Computed values

Task: estimate the DFT-r2SCAN result for a substitutional Cs impurity at the Ra site in Al2RaTe4 (I422, #97) (sublattice concentration 1/4).
Answer: calculated largest gap near E_F 2.139 eV and calculated highest occupied to lowest unoccupied eigenvalue gap 0.000 eV

Task: estimate the DFT-r2SCAN result for a substitutional O impurity at the Cl site in AgScFr2Cl6 (I4/mmm, #139) (sublattice concentration 1/18).
Answer: calculated largest gap near E_F 3.262 eV and calculated highest occupied to lowest unoccupied eigenvalue gap 0.000 eV

Task: estimate the DFT-r2SCAN result for a substitutional Cd impurity at the In site in Al2GaInSb4 (I-4, #82) (sublattice concentration 1/5).
Answer: calculated largest gap near E_F 0.935 eV and calculated highest occupied to lowest unoccupied eigenvalue gap 0.000 eV

Q: What does DFT-HSE06 give for Al3Sc4N7 (R3m, #160)?
A: The calculated largest gap near E_F is 1.364 eV and the calculated highest occupied to lowest unoccupied eigenvalue gap is 1.364 eV.

Q: What does DFT-HSE06 give for neutral Cd on the Pb site in CdPb2Se2Te (P-3m1, #164) (supercell of 24 atoms)?
A: The calculated largest gap near E_F is 0.784 eV and the calculated highest occupied to lowest unoccupied eigenvalue gap is 0.784 eV.

Q: What does DFT-PBEsol give for a substitutional Ga impurity at the Zn site in zinc hexafluorotitanate (ZnTiF6) (R-3, #148) (sublattice concentration 1/4)?
A: The calculated largest gap near E_F is 4.072 eV and the calculated highest occupied to lowest unoccupied eigenvalue gap is 0.000 eV.

Q: What does DFT-HSE06 give for TaFeMn2O6 (R3, #146)?
A: The calculated largest gap near E_F is 2.459 eV, the calculated highest occupied to lowest unoccupied eigenvalue gap is 2.459 eV and the maximum atom-resolved spin moment is 4.346 Bohr magnetons.

Task: estimate the HISS result for a substitutional Al impurity at the Ga site (site 2 of 2) in manganese gallate (MnGa2O4) (I-4, #82) (sublattice concentration 1/10).
Answer: calculated largest gap near E_F 3.799 eV, calculated highest occupied to lowest unoccupied eigenvalue gap 3.799 eV, total magnetization of the cell 25 Bohr magnetons and maximum atom-resolved spin moment 4.335 Bohr magnetons

Task: estimate the TPSSh result for the neutral Mg vacancy (next to 4 S) in Cd2Mg2S3Se (Cm, #8) (supercell of 32 atoms).
Answer: calculated largest gap near E_F 1.782 eV, calculated highest occupied to lowest unoccupied eigenvalue gap 0.000 eV, total magnetization of the cell 2 Bohr magnetons and maximum atom-resolved spin moment 0.349 Bohr magnetons

Task: estimate the DD-PBE0 result for CaMn2I6 (P-31m).
Answer: calculated largest gap near E_F 3.879 eV, calculated highest occupied to lowest unoccupied eigenvalue gap 3.879 eV and maximum atom-resolved spin moment 4.531 Bohr magnetons

Task: estimate the DFT-r2SCAN result for the neutral Al vacancy (site 5 of 6) in Al6P2As3Sb (P3m1, #156) (supercell of 48 atoms) (remark: doubtful: the moment doesn't fit the electron count, so bands are partly filled on this k-mesh).
Answer: calculated largest gap near E_F 0.704 eV and calculated highest occupied to lowest unoccupied eigenvalue gap 0.000 eV

Q: What does DFT-r2SCAN give for a neutral interstitial O atom in Al3In2N5 (I-4m2, #119) (supercell of 50 atoms)?
A: The calculated largest gap near E_F is 1.844 eV and the calculated highest occupied to lowest unoccupied eigenvalue gap is 1.844 eV.

Q: What does DFT-PBEsol give for Zn4CdTe5 (Cm, #8)?
A: The calculated largest gap near E_F is 1.051 eV and the calculated highest occupied to lowest unoccupied eigenvalue gap is 1.051 eV.

Q: What does r2SCAN+rVV10 give for a substitutional Li impurity at the In site in indium niobate (InNbO4) (P2/c, #13) (sublattice concentration 1/8)?
A: The calculated largest gap near E_F is 3.388 eV and the calculated highest occupied to lowest unoccupied eigenvalue gap is 0.381 eV.

Task: estimate the DFT-HSE06 result for HfMnF6 (Fm-3m, #225).
Answer: calculated largest gap near E_F 5.824 eV, calculated highest occupied to lowest unoccupied eigenvalue gap 5.824 eV and maximum atom-resolved spin moment 4.477 Bohr magnetons

Q: What does HSEsol give for LiSeAsS (Pm, #6)?
A: The calculated largest gap near E_F is 0.522 eV and the calculated highest occupied to lowest unoccupied eigenvalue gap is 0.522 eV.

Task: estimate the DFT-PBEsol result for HgCd2Mg2Te5 (C2, #5).
Answer: calculated largest gap near E_F 1.008 eV and calculated highest occupied to lowest unoccupied eigenvalue gap 1.008 eV

Task: estimate the DFT-PBEsol result for Se substituting for Br in LiBr (P42/mnm) (1 in 16).
Answer: calculated largest gap near E_F 3.532 eV and calculated highest occupied to lowest unoccupied eigenvalue gap 0.498 eV
As measured, undoped LiBr (Fm-3m) has a band gap of 7.6 eV.

Q: What does DFT-PBEsol give for BiAlO4 (Cmmm, #65)?
A: The calculated largest gap near E_F is 2.082 eV.

Q: What does DFT-HSE06 give for a neutral Al-on-Ga antisite (site 1 of 2) in InGa3Al2P6 (C222) (24-atom cell)?
A: The calculated largest gap near E_F is 2.291 eV and the calculated highest occupied to lowest unoccupied eigenvalue gap is 2.291 eV.

Task: estimate the DFT-HSE06 result for K6CuSi2O8 (P-1).
Answer: calculated largest gap near E_F 3.574 eV, calculated highest occupied to lowest unoccupied eigenvalue gap 3.574 eV and maximum atom-resolved spin moment 0.682 Bohr magnetons

Q: What does DFT-HSE06 give for a substitutional W impurity at the Cr site in K2MgH4Cr2O10 (P-1, #2) (sublattice concentration 1/6)?
A: The calculated largest gap near E_F is 4.507 eV and the calculated highest occupied to lowest unoccupied eigenvalue gap is 4.507 eV.

Task: estimate the HSEsol result for a substitutional Cl impurity at the C site (site 3 of 8) in 24R-silicon carbide (3.12% Cl substitution) (remark: doubtful).
Answer: calculated largest gap near E_F 1.372 eV, total magnetization of the cell 0.000 Bohr magnetons and maximum atom-resolved spin moment 0.000 Bohr magnetons
Measurements on undoped SiC (24R, R3m) find a band gap of 2.73 eV (8 K, exciton energy gap).

Q: What does optPBE-vdW give for barium zinc pyrophosphate (BaZnP2O7) (P-1, #2)?
A: The calculated largest gap near E_F is 4.609 eV and the calculated highest occupied to lowest unoccupied eigenvalue gap is 4.609 eV.

Task: estimate the DFT-HSE06 result for a substitutional Sn impurity at the Ga site in GaZn2LiSe4 (I-42m, #121) (sublattice concentration 1/4).
Answer: calculated largest gap near E_F 1.457 eV and calculated highest occupied to lowest unoccupied eigenvalue gap 0.000 eV

Task: estimate the HISS result for a neutral O interstitial in TaVO4 (P2/c, #13) (supercell of 24 atoms) (remark: doubtful).
Answer: calculated largest gap near E_F 2.638 eV

Q: What does DFT-PBEsol give for B4P2AsSb (P-4m2, #115)?
A: The calculated largest gap near E_F is 0.578 eV and the calculated highest occupied to lowest unoccupied eigenvalue gap is 0.578 eV.

Q: What does DFT-PBEsol give for the neutral Tl vacancy in TlLiNa2Cl6 (R3, #146) (supercell of 40 atoms) (remark: doubtful)?
A: The calculated largest gap near E_F is 1.325 eV.

Q: What does HISS give for a substitutional Mo impurity at the Ga site (4-fold site) in alpha-Ga4GeO8 (12.5% Mo substitution) (remark: doubtful: the cells may differ in a second way, such as a distortion that only some of them made, so their differences needn't come from the stated change)?
A: The calculated largest gap near E_F is 2.305 eV, the calculated highest occupied to lowest unoccupied eigenvalue gap is 2.305 eV, the total magnetization of the cell is 3 Bohr magnetons and the maximum atom-resolved spin moment is 1.843 Bohr magnetons.

Q: What does DFT-HSE06 give for I substituting for S in Ga2S2Te (I41md) (1 in 16)?
A: The calculated largest gap near E_F is 1.987 eV and the calculated highest occupied to lowest unoccupied eigenvalue gap is 0.000 eV.

Task: estimate the DFT-PBEsol result for Zn4Cd3Te7 (P1, #1).
Answer: calculated largest gap near E_F 0.890 eV and calculated highest occupied to lowest unoccupied eigenvalue gap 0.890 eV

Task: estimate the DD-r2SCANH result for a neutral Ba vacancy in Ba2CdSe2F2 (P-4m2) (28-atom cell) (remark: doubtful).
Answer: calculated largest gap near E_F 3.003 eV, total magnetization of the cell 0.000 Bohr magnetons and maximum atom-resolved spin moment 0.219 Bohr magnetons